{"formula": "TiTa", "sg": "Cmmm, no. 65", "xc": "DFT (PBE)", "distance from titanium to the furthest atom in its first coordination sphere [Å]": 2.843}
{"formula": "NiSbSe4", "sg": "P2/m, no. 10", "xc": "revPBE", "average DOS within approximately ±0.2 eV of the Fermi level [states/eV per atom]": 0.534}
{"formula": "CuCo", "sg": "R-3m", "xc": "DFT (r2SCAN)", "remark": "doubtful: it includes the strain energy of another functional's geometry", "E_form [eV atom⁻¹]": 0.11}
{"formula": "ordered In0.2Ga0.8As0.4Sb0.6", "sg": "I-4m2, no. 119", "case": "(001) in-plane biaxial strain of +1.6%", "xc": "PET-OMAD-S+D3(BJ) (machine-learned potential)", "E_strain [meV per atom]": 2.897, "average in-plane stress (σxx + σyy)/2 (tensile > 0) [GPa]": 1.094}
{"formula": "rock-salt AlAs", "sg": "Fm-3m", "xc": "DFT (PBEsol)", "volume [Å^3/atom]": 18.1, "experimental value": "AlAs (F-43m): volume = 22.67 Å³/atom (diffraction)"}
{"formula": "LaOBiSe2", "sg": "P4/nmm, no. 129", "xc": "PBE+D3(BJ)", "theoretical electronic band gap [eV]": 0.74}
{"formula": "KCu3MnS4", "sg": "P-43m", "xc": "MACE-MPA-0 (machine-learned potential)", "volume [Å^3/atom]": 21.2}
{"formula": "ordered SrHf0.5Zr0.5O3", "sg": "P4/mmm, no. 123", "xc": "HSE06@PBE", "theoretical Eg^dir [eV]": 5.666}
{"formula": "Pt3Mg3SnSb", "sg": "Pmm2, no. 25", "xc": "DFT (PBEsol)", "E_form [eV atom⁻¹]": -0.40}
{"formula": "Ru2Pt", "sg": "C2/m, no. 12", "case": "shear strain of +4.5% between the [001] and [010] directions", "xc": "DFT (r2SCAN)", "theoretical electronic band gap [eV]": 0.00}
{"formula": "Pb2SnTiO6", "sg": "P21/c, no. 14", "case": "(001) in-plane biaxial strain of -1.5%", "xc": "DFT-LDA", "hole effective mass (harmonic mean over directions) [m_e]": 0.634}
{"formula": "Li2TaPO6", "sg": "R3, no. 146", "xc": "PET-OMat-S (machine-learned potential)", "G_VRH [GPa]": 133.1, "Young's modulus E in the Hill approximation [GPa]": 317.9, "elastic constant C11 [GPa]": 326.3, "elastic constant C12 [GPa]": 48.67, "elastic constant C13 [GPa]": 118.5, "elastic constant C33 [GPa]": 350.5}
{"formula": "ordered SnS1.5Se0.5", "sg": "P-3m1, no. 164", "xc": "PBE+D3(BJ)", "remark": "doubtful: it relaxed to a cell whose proportions differ from the given one's by over 8%", "volume [Å^3/atom]": 22.2}
{"formula": "AuIn2", "sg": "Fm-3m, no. 225", "case": "(001) in-plane biaxial strain of +1%", "xc": "DFT (PBE)", "average DOS within approximately ±0.2 eV of the Fermi level [states/eV per atom]": 0.353, "average band velocity magnitude at EF [10⁵ m/s]": 11.38, "E_strain [meV per atom]": 1.067, "average in-plane stress (σxx + σyy)/2 (tensile > 0) [GPa]": 0.744}
{"formula": "Mn2AsPS6", "case": "sheet, +1.5% biaxial strain in its plane", "xc": "hybrid DFT (HSE06)", "theoretical electronic band gap [eV]": 0.00}
{"formula": "Al6PN5", "sg": "P31m, no. 157", "xc": "DFT (r2SCAN)", "remark": "doubtful", "hole effective mass (harmonic mean over directions) [m_e]": 0.838}
{"formula": "Ta5NbN6", "sg": "P-62m, no. 189", "xc": "DFT (PBEsol)", "theoretical electronic band gap [eV]": 0.00}
{"formula": "TiMnGa2", "sg": "Cmmm, no. 65", "case": "(001) in-plane biaxial strain of +2.25%", "xc": "DFT (r2SCAN)", "theoretical electronic band gap [eV]": 0.00}
{"formula": "ordered Ta0.5Nb0.5As0.5P0.5", "sg": "Imm2, no. 44", "case": "(100) in-plane biaxial strain of -0.8%", "xc": "DFT (PBEsol)", "remark": "doubtful: the k-mesh, or the interpolation on it, may be too coarse", "average DOS within approximately ±0.2 eV of the Fermi level [states/eV per atom]": 0.148}
{"formula": "colquiriite LiCAF", "case": "(0001) in-plane biaxial strain of -1.5%", "xc": "GLLB-SC", "theoretical electronic band gap [eV]": 13.90, "experimental value": "unstrained LiCaAlF6 (P-31c): optical gap = 11.07 eV (VUV absorption edge at 112 nm)"}
{"formula": "Cd2AsBr", "sg": "R-3m, no. 166", "xc": "MACE-MPA-0 (machine-learned potential)", "volume [Å^3/atom]": 26.1}
{"formula": "YCu2PS2", "sg": "I4/mmm, no. 139", "xc": "DFT (PBEsol)", "volume [Å^3/atom]": 19.9}
{"formula": "lanthanum bismuthide", "sg": "Fm-3m, no. 225", "case": "same cell size and shape as LaSb", "xc": "DFT (PBEsol)", "elastic constant C44 [GPa]": 15.12}
{"formula": "LaCrGe3", "sg": "P63/mmc", "case": "spins alternating (10-10) planes", "xc": "DFT (PBE)", "volume [Å^3/atom]": 19.3, "experimental value": "LaCrGe3 (P63/mmc): volume = 19.20 Å³/atom (295 K, diffraction)"}